Calculated properties

crystal	space group	system	method	remark	result	experimental value
ilmenite IrMnO$_{3}$	-	-	PBEsol+DMFT	not the ground state	largest screened d-shell local moment in the paramagnetic phase 4.629 Bohr magnetons; largest unscreened (instantaneous) d-shell local moment 4.674 Bohr magnetons	-
CCrNTi	R3m, rhombohedral	at 7.5 GPa	DFT-PBEsol	-	magnetization M 0.2 μB per atom	-
rock-salt zirconium nitride	Fm$\bar{3}$m, cubic	-1.5% uniaxial strain along [111]	DFT-r2SCAN	-	phonon-limited in-plane resistivity ρ$_{ab}$ at room temperature 14.18 micro-ohm cm; phonon-induced electrical resistivity in the c direction at room temperature 14.14 micro-ohm cm; λ$_{e}$-ph 0.824; electron MFP at room temperature 4.927 nm	unstrained ZrN (Fm-3m): resistivity = 21.1 μΩ cm (298 K), electron–phonon coupling constant = 0.6266 (by McMillan's formula)
S$_{4}$Se$_{2}$SnTa$_{2}$	C2/m, monoclinic	-	DFT (LDA)	-	N(E) within ~0.2 eV of E$_{F}$ 0.217 states/eV per atom	-